Computed values

We ran DFT-PBEsol on a (11-20) slab of Ga2 Pd1 Sc4 Zn1 (~9 Å thick ({110} of the parent cubic lattice), outermost Ga replaced by Al) and found that its average nearest-neighbor distance ⟨d$_{NN}$⟩ is 2.756 Å, its thickness between the outermost atoms is 7.355 Å and its separation between a replacement atom and the closest atom in the rest of the thin film is 2.875 Å.
When HHgOF (space group Pmn2$_1$, orthorhombic) is calculated with DFT-PBEsol, the atomic volume is 12.4 Å^3/atom. In experiments on HHgOF (P212121), the volume is 12.59 Å³/atom (diffraction).